Simulation summary

Q: What does PBEsol give for ordered NaHf$_{0.5}$Zr$_{1.5}$N$_3$ (Cm, monoclinic)?
A: The low-frequency dielectric constant is 34.6.

Q: What does r²SCAN give for Sr$_2$PdAl$_2$Ga (P$\bar{6}$m2, hexagonal)?
A: The volume per atom is 26.1 Å³/atom.

Q: What does TPSS give for ordered Sn$_{0.125}$Ge$_{0.625}$Si$_{0.25}$ (Cmm2, orthorhombic) (+4.5% biaxial strain in the (001) plane)?
A: The calculated energy band gap is 0.00 eV.

Task: estimate the HSE06 result for Ti$_4$MoCo$_3$ (P4/mmm, tetragonal).
Answer: density of states within about 0.2 eV of the Fermi energy 0.638 states/eV per atom, elastic stiffness constant C$_{11}$ 206.0 GPa, elastic stiffness constant C$_{12}$ 278.9 GPa, elastic stiffness constant C$_{13}$ 92.75 GPa, elastic stiffness constant C$_{33}$ 360.5 GPa and elastic stiffness constant C$_{44}$ 49.76 GPa

Task: estimate the r2SCAN+D3(BJ)-ATM result for AgAlS2 (P-4m2) (at 0.5 GPa).
Answer: calculated energy band gap 2.15 eV
Experimentally, AgAlS2 (I-42d) at ambient pressure has a band gap of 3.13 eV (single crystal, room-temperature gap).

Task: estimate the MS2 result for FeSi2 (P4/mmm) (-0.8% biaxial strain in the (001) plane).
Answer: density of states within about 0.2 eV of the Fermi energy 0.373 states/eV per atom, ⟨v$_F$⟩ 2.768 10⁵ m/s, energy relative to the unstrained structure 2.133 meV per atom and half-trace of the in-plane stress tensor (compression negative) -3.541 GPa

Task: estimate the PBEsol result for Ir$_2$Rh$_2$Cu (Cm, monoclinic) (at 10 GPa).
Answer: volume per atom 13.0 Å³/atom

Q: What does PBEsol give for GaAlS$_3$ (Cc, monoclinic)?
A: The volume per atom is 21.3 Å³/atom.

Task: estimate the MACE-MPA-0 (machine-learned potential) result for CoIr3Pt8 (C2/m).
Answer: shear sound speed (polycrystalline) 2.203 km s⁻¹ and elastic-constant Debye temperature T$_D$ 299.0 K

Q: What does r²SCAN give for thallium(I) telluride (P$\bar{3}$m1, trigonal)?
A: The ρ$_{calc}$ is 8.169 g/cm³, the average distance from each atom to its closest neighbor is 3.247 Å, the length of lattice vector a is 4.830 Å, the c lattice constant is 5.395 Å and the average distance from the Te site to its 6 nearest neighbors is 3.247 Å.

Q: What does vdW-DF2 give for Tl$_4$O$_4$ClFI$_2$ (Fmm2, orthorhombic)?
A: The volume per atom is 25.3 Å³/atom.

Q: What does HSE12s give for PtPd$_2$ (P$\bar{3}$m1, trigonal) (+1% biaxial strain in the (0001) plane)?
A: The density of states within about 0.2 eV of the Fermi energy is 1.217 states/eV per atom, the ⟨v$_F$⟩ is 3.940 10⁵ m/s, the energy relative to the unstrained structure is 1.776 meV per atom and the half-trace of the in-plane stress tensor (compression negative) is 2.375 GPa.

Q: What does LDA give for KBaSb (P63/mmc)?
A: The elastic stiffness constant C$_{44}$ is 17.70 GPa, the VRH Poisson's ratio is 0.260, the polycrystalline longitudinal elastic wave velocity v$_l$ is 3.276 km s⁻¹, the shear sound speed (polycrystalline) is 1.865 km s⁻¹ and the elastic-constant Debye temperature T$_D$ is 186.9 K.

Task: estimate the PBEsol result for ordered Mg$_{0.5}$Zn$_{0.5}$S$_{0.75}$Te$_{0.25}$ (R3m, rhombohedral) (+1.5% biaxial strain in the (0001) plane).
Answer: softest optical mode frequency at q = 0 (negative if unstable) 30.63 cm-1

Q: What does r²SCAN give for magnesium cyanamide (R$\bar{3}$m, rhombohedral) (-3% uniaxial strain along [11-20])?
A: The energy relative to the unstrained structure is 4.704 meV per atom and the σ (uniaxial, tension positive) is -4.484 GPa.

Task: estimate the r2SCAN+SOC result for Y$_3$HfZn$_4$ (P4/mmm, tetragonal) (on the lattice of Sc3HfZn4).
Answer: density of states within about 0.2 eV of the Fermi energy 0.846 states/eV per atom

Task: estimate the r²SCAN result for Mg$_2$Zr$_2$Al (I4/mmm, tetragonal).
Answer: ρ$_{calc}$ 4.054 g/cm³, average distance from each atom to its closest neighbor 2.981 Å, length of lattice vector a 3.038 Å, c lattice constant 22.90 Å and average distance from the Al site to its 12 nearest neighbors 2.975 Å

Q: What does HSE06 give for Nb4AuZnC2 (P-6m2) (on the lattice of Nb4AuAlC2)?
A: The density of states within about 0.2 eV of the Fermi energy is 0.443 states/eV per atom.

Task: estimate the v2-sregTM result for GeSn6C (P3m1) (+2.4% biaxial strain in the (0001) plane).
Answer: calculated energy band gap 0.00 eV

Q: What does MACE-MPA-0 (machine-learned potential) give for BaSrLaRuO6 (R3) (+3% uniaxial strain along [11-20], other dimensions held) (remark: not the ground state)?
A: The energy relative to the unstrained structure is 7.886 meV per atom and the σ (uniaxial, tension positive) is 5.227 GPa.

Task: estimate the PBEsol result for Rb$_2$NaLi$_3$H$_6$ (C2, monoclinic).
Answer: volume per atom 14.1 Å³/atom

Q: What does PET-OMat-S (machine-learned potential) give for CuNiO$_2$ (C2/m, monoclinic)?
A: The volume per atom is 9.9 Å³/atom.

Q: What does MACE-MPA-0 (machine-learned potential) give for ordered In$_{0.4}$Ga$_{0.6}$As$_{0.8}$P$_{0.2}$ (Cm, monoclinic)?
A: The bulk elastic modulus is 59 GPa.

Task: estimate the LDA result for yttrium disilicide (P6/mmm, hexagonal) (+1.6% uniaxial strain along [0001]).
Answer: softest optical mode frequency at q = 0 (negative if unstable) 113.4 cm-1

Q: What does PET-OMat-S (machine-learned potential) give for Nb$_4$Ir (I4/m, tetragonal)?
A: The Voigt–Reuss–Hill shear modulus is 63.85 GPa, the VRH-averaged elastic modulus E is 173.3 GPa, the elastic stiffness constant C$_{11}$ is 294.6 GPa, the elastic stiffness constant C$_{12}$ is 151.7 GPa, the elastic stiffness constant C$_{13}$ is 161.7 GPa and the elastic stiffness constant C$_{33}$ is 278.4 GPa.

Task: estimate the BEEF-vdW result for Zr$_2$SiAsTe$_2$ (P$\bar{4}$m2, tetragonal) (+2.25% biaxial strain in the (001) plane, other dimensions held).
Answer: density of states within about 0.2 eV of the Fermi energy 0.251 states/eV per atom, energy relative to the unstrained structure 12.52 meV per atom and half-trace of the in-plane stress tensor (compression negative) 3.597 GPa

Task: estimate the LDA result for Al$_2$At$_3$ (I4$_1$/amd, tetragonal) (remark: doubtful).
Answer: formation energy -0.02 eV/atom

Task: estimate the PBEsol result for Al$_3$N$_2$P (P3m1, trigonal).
Answer: elastic stiffness constant C$_{33}$ 259.9 GPa, elastic stiffness constant C$_{44}$ 57.53 GPa, VRH Poisson's ratio 0.293, estimated Vickers hardness (empirical correlation) 10.03 GPa, polycrystalline longitudinal elastic wave velocity v$_l$ 8.805 km s⁻¹ and shear sound speed (polycrystalline) 4.766 km s⁻¹

Q: What does PBEsol give for Mg4GeSe5 (I4/m)?
A: The ρ$_{calc}$ is 4.547 g/cm³, the average distance from each atom to its closest neighbor is 2.721 Å, the length of lattice vector a is 8.664 Å, the c lattice constant is 5.494 Å and the avg. distance from Se to its 6 NNs is 2.743 Å.

Q: What does MACE-MPA-0 (machine-learned potential) give for Hg$_3$Mn$_3$Se$_4$Te$_2$ (P3m1, trigonal) (remark: not the ground state)?
A: The formation energy is -0.25 eV/atom.

Task: estimate the PBEsol result for Zr$_3$ScCd$_4$ (I4mm, tetragonal).
Answer: density of states within about 0.2 eV of the Fermi energy 0.572 states/eV per atom, Voigt–Reuss–Hill shear modulus 38.84 GPa, VRH-averaged elastic modulus E 101.2 GPa, elastic stiffness constant C$_{11}$ 116.3 GPa, elastic stiffness constant C$_{12}$ 60.29 GPa and elastic stiffness constant C$_{13}$ 75.26 GPa

Task: estimate the LDA result for Ga$_2$SnTe$_4$ (C2/m, monoclinic) (on the lattice of Ga2GeTe4).
Answer: calculated energy band gap 0.00 eV